First-principles data

Crystal & Space group & Case & Functional & Remark & Result & lab value \\
\hline
Ti$_{2}$GeSi & P2$_{1}$/m & dilute limit of Ga doping & r2SCAN meta-GGA & - & heat of solution of Ga 0.08 eV; heat of solution of Ga at saturation 0.16 eV; change of volume by one atom of Ga 0.4 Å³ & - \\
V$_{32}$N$_{3}$(2 0 1) slab & P2/m & - & r2SCAN meta-GGA & - & surface energy 2.92 J/m² & - \\
Sn7WO16 & R-3 & - & r2SCANh & the magnetic order is undecided & net moment 0.08 μB per atom & - \\
Sc3OsC4 & Immm & - & r2SCAN+rVV10 & - & shear modulus 131 GPa; Young's modulus 324 GPa & - \\
V$_{4}$GaN$_{2}$(0 1 0) slab & Cmcm & - & r2SCAN meta-GGA & - & surface energy 2.11 J/m² & - \\
crednerite CuMnO$_{2}$ & - & - & r2SCAN+U & - & density 5.40 g/cm³; energy above competing phases -17 meV/atom & density = 5.3 g/cm³ (crednerite) \\
MgHg$_{3}$Se$_{4}$ & P$\bar{4}$3m & - & r2SCAN+rVV10 & - & bulk modulus 52 GPa & - \\
ZnMnO$_{3}$ & R3c & - & r2SCAN meta-GGA & - & largest atomic moment 2.47 μB; magnetisation 0.00 T; lead of parallel spins over the best other order -5 meV per magnetic atom & - \\
Ruddlesden-Popper Sr$_{3}$Fe$_{2}$O$_{6}$(0 0 1) slab & I4/mmm & slab: large & RPBE & - & adsorption energy of OH by RPBE 0.61 eV & - \\
atokite (Pd$_{3}$Sn) & - & (1 1 1) slab & DFT (PBEsol) & - & surface energy 1.43 J/m² & - \\
Fe$_{2}$Ni$_{5}$ & C2/c & - & r2SCAN meta-GGA & - & bulk modulus 199 GPa & - \\
SrMg$_{2}$V$_{2}$O$_{8}$ & I4$_{1}$cd & neutral missing oxygen atom (Va$_{O}$) & r2SCAN meta-GGA & - & change of the net moment by a vacancy 0.00 μB & - \\
Ag$_{2}$CdSnS$_{4}$ & I$\bar{4}$2m & - & r2SCAN+rVV10 & - & elongation of the equilibrium shape 1; flatness of the equilibrium shape 1.407; share of the equilibrium shape on its main form of face 29 %; mean surface energy of the equilibrium shape 0.55 J/m²; formation energy of a 5 nm particle -0.326 eV per atom; sphericity of the equilibrium shape 0.93 & - \\
magnesium chromate (MgCrO$_{4}$) & I4$_{1}$/a & - & r2SCAN meta-GGA & - & volume 10.4 Å³ per atom & MgCrO4 (Cmcm): volume = 11.78 Å³/atom (diffraction) \\
AgIn$_{3}$As$_{2}$Se$_{2}$ & P$\bar{4}$m2 & start: HSE06 & GW (G0W0@HSE06) & - & theoretical band gap 0.64 eV & - \\
Fe$_{5}$Ni$_{3}$(1 0 4) slab & P4/mmm & slab: large & BEEF-vdW, on RPBE's structures & - & adsorption energy of O by BEEF-vdW -0.89 eV & - \\